First-principles data

AgSrNaC₄ [R3m, No. 160] by r²SCAN → net magnetic moment 0.0 μB/atom
In₄IrLi [Cmme, No. 67] by r²SCAN → net magnetic moment 0.0 μB/atom
KHSO₄ [P2₁/c, No. 14] by r2SCAN+rVV10 → net magnetic moment 0.0 μB/atom
Ni₂Fr₃Cl₇ [Cmmm, No. 65] by r2SCAN+U → net magnetic moment 0.0 μB/atom
IrCuS₄ [P2₁/c, No. 14] by r²SCAN → net magnetic moment 0.0 μB/atom
L12-ordered PtFe₃ by GGA-PBEsol → net magnetic moment 0.0 μB/atom; vs experiment: Fe0.75Pt0.25 (alloy, Fm-3m): saturation moment per atom = 2.27 μB (experiment)
MnMgGe [P4/nmm, No. 129] by r²SCAN → net magnetic moment 0.0 μB/atom
PtGeI₆ [R3̄, No. 148] by r2SCAN+D4 → net magnetic moment 0.0 μB/atom
ZnPa₂As₄ [I4̄2d, No. 122] by r²SCAN → net magnetic moment 0.0 μB/atom
ordered Cs₀.₂₅Rb₀.₇₅Cl [R3̄m, No. 166] by r2SCAN+rVV10 → net magnetic moment 0.0 μB/atom
CaZrF6 [P42/m] by r2SCAN+rVV10 → net magnetic moment 0.0 μB/atom
Na3H(OH)2 [Ama2] by GGA-PBE → net magnetic moment 0.0 μB/atom
AlAg₂BS₄ [I4̄, No. 82] by r²SCAN → net magnetic moment 0.0 μB/atom
Sr9Ca9Ni2 [R3m] by r²SCAN → net magnetic moment 0.0 μB/atom
Ir₆OsMn₆ [I4mm, No. 107] by r²SCAN → net magnetic moment 0.0 μB/atom
PtCs₂H₂ [P6₃/mmc, No. 194] by HSEsol → net magnetic moment 0.0 μB/atom
MnNaSi₂O₆ [C2/c, No. 15] by r²SCAN → net magnetic moment 0.4 μB/atom
CdMg₂P₂ [P3m1, No. 156] by GGA-PBE → net magnetic moment 0.0 μB/atom
PdSb [P2₁3, No. 198] by r²SCAN → net magnetic moment 0.0 μB/atom
RuFeO₃F₂ [C2, No. 5] by r²SCAN → net magnetic moment 0.0 μB/atom
CdGeO₃ [I4̄, No. 82] by r²SCAN → net magnetic moment 0.0 μB/atom
Sr4Ni3C18 [P-3m1] by r2SCAN+rVV10 (remark: the magnetic order is undecided) → net magnetic moment 0.0 μB/atom
Al₂PbTe₄ [P4/nbm, No. 125] by r2SCAN+rVV10 → net magnetic moment 0.0 μB/atom
ErCl₃ [C2/m, No. 12] by vdW-DF3-opt2 (remark: 4f moments left out) → net magnetic moment 0.0 μB/atom